Computed values

## β-cristobalite SiO2 in I-42d, #122, biaxially strained by -1.5% in the (110) plane
optB88-vdW results
V/N: 14 Å3/atom
expt.: unstrained SiO2 (P3121): volume 12.56 Å³/atom (diffraction)

## beta-Li3Sb, 1.5 GPa
DFT (PBEsol) results
V/N: 16 Å3/atom
expt.: Li3Sb (Fm-3m) at ambient pressure: volume 17.75 Å³/atom (diffraction)

## NbSb2 in C2/m
DFT (PBE) results
V/N: 23 Å3/atom
expt.: volume 22.25 Å³/atom (130 K, diffraction)

## ordered Ge0.75Si0.25 in P-4m2, #115
revPBE results
V/N: 24 Å3/atom

## RuIrCuAg in P4mm, #99
DFT (PBEsol) results
V/N: 14 Å3/atom

## φ-AgIn2 in I4/mcm, #140
DFT (r2SCAN) results
V/N: 22 Å3/atom
expt.: volume 22.17 Å³/atom (diffraction)

## V3NbN4 in P4/mmm, #123
DFT (r2SCAN) results
V/N: 9 Å3/atom

## AlBNAs in R3m, +0.8% biaxial strain in the (10-10) plane
DFT (r2SCAN) results
V/N: 13 Å3/atom

## reidite (ZrSiO4) in I4_1/a, #88
DFT (PBE) results
V/N: 10 Å3/atom
expt.: volume 10.09 Å³/atom (diffraction)

## stannite Cu2CdGeTe4
DFT (PBEsol) results
V/N: 28 Å3/atom

## KYS2 in R-3m
DFT (PBEsol) results
V/N: 25 Å3/atom
expt.: volume 25.54 Å³/atom (293 K, diffraction)

## MgO in Fm-3m
DFT (PBEsol) results
V/N: 9 Å3/atom
expt.: volume 9.28 Å³/atom (77 K, diffraction)

## CdPbSnSe3 in P3m1, #156
LAK results
V/N: 30 Å3/atom

## A15 Nb3Os in Pm-3n, #223
DFT (PBEsol) results
V/N: 17 Å3/atom
expt.: volume 16.93 Å³/atom (diffraction)

## Ta2VN3 in P-6
MACE-MPA-0 (machine-learned potential) results
V/N: 10 Å3/atom

## PtHg2 in P4/mmm, #123
DFT (LDA) results
V/N: 21 Å3/atom
expt.: volume 21.33 Å³/atom (diffraction)

## Mg2ZnO3 in I4/mmm, #139, biaxially strained by +2.25% in the (001) plane
PBE+D3(BJ) results
V/N: 10 Å3/atom

## TiWGe4 in P4/mmm, #123
DFT (r2SCAN) results
V/N: 15 Å3/atom

## In2AlN2Sb in I-4m2, #119
DFT (LDA) results
V/N: 18 Å3/atom

## LiScO2 in I4_1/amd, #141
SCAN results
V/N: 10 Å3/atom

## defect chalcopyrite ZnIn2Se4
PET-OMAD-S (machine-learned potential) results
V/N: 26 Å3/atom
expt.: volume 26.60 Å³/atom (diffraction)

## CaNi2P2 in I4/mmm, #139
DFT (LDA) results
V/N: 13 Å3/atom

## KLiI2 in P4/mmm
PET-OMAD-S (machine-learned potential) results
V/N: 36 Å3/atom

## Heusler ScPd2In in Fm-3m
vdW-DF2 results
V/N: 20 Å3/atom

## KAuF4 in I4/mcm, #140
DFT (PBEsol) results
V/N: 17 Å3/atom
expt.: volume 17.01 Å³/atom (diffraction)

## 6H-SiC in P63mc
DFT (PBE) results
V/N: 11 Å3/atom
expt.: volume 10.36 Å³/atom (6-layer polytype, diffraction)

## LaRhSi3 in I4mm, #107
DFT (r2SCAN) results
V/N: 18 Å3/atom

## PbHCl in P4/nmm
DFT (r2SCAN) results
V/N: 19 Å3/atom

## NaCl-type NaI
DFT (PBEsol) results
V/N: 33 Å3/atom
expt.: volume 33.90 Å³/atom (diffraction)

## hexagonal CdTe
r2SCAN+D3(BJ) results
V/N: 34 Å3/atom
expt.: CdTe (F-43m): volume 34.01 Å³/atom (diffraction)

## HgBe2P2 in P-3m1, #164
DFT (PBEsol) results
V/N: 15 Å3/atom

## Li2CuGe in F-43m, #216
DFT (LDA) results
V/N: 12 Å3/atom